DFT results

Fe3N in P6322 (spins parallel) was studied in AM05, where its highest spin moment of any atom equals 1.917 μ_B. In experiments on Fe3N (P6322), the ordered moment is 2 μB (powder, for Fe, SQUID magnetometry).
Within r²SCAN, In₄HgSe₃ in P2/c is found to have an average of the 6 shortest interatomic distances from the Se site of 2.954 Å.
Within PBEsol, HfPd₆Al in Amm2 is found to have an E_f of -0.8 eV atom⁻¹.
Cs4TaNb3N8 in P-4 was studied in LAK, where its computed Eg equals 2.3 eV.
CdPbCu₄O₆ in Pmm2 was studied in SevenNet-0 (machine-learned potential) (remark: without LO-TO splitting), where its highest optical phonon frequency at Γ equals 532 cm⁻¹.
Within PBE0, Ga₆PAs₅ in R3 is found to have a computed Eg of 2.1 eV.
Within GLLB-SC, MgPbSSe in R3m is found to have an average electron effective mass of 0.31 m_e.
LuScB2O6 in R-3 was studied in PBEsol, where its average electron effective mass equals 1.70 m_e.
Within r²SCAN, ordered In₀.₅Al₀.₅P₀.₇₅Sb₀.₂₅ in Cm (fixed Ga₂Al₂P₃Sb cell) is found to have a bulk modulus K of 106 GPa.
Within rev-vdW-DF2, Bi2AsSe2 in C2/m (at 4 GPa) is found to have an atomic volume of 26 Å³ per atom.
Within rVV10, PtNi₃Se₆ in R3 is found to have a density of states within about 0.2 eV of the Fermi energy of 0.602 states/eV per atom.
AlGaS₂Te in P4₃ was studied in HSE06, where its computed Eg equals 3.3 eV.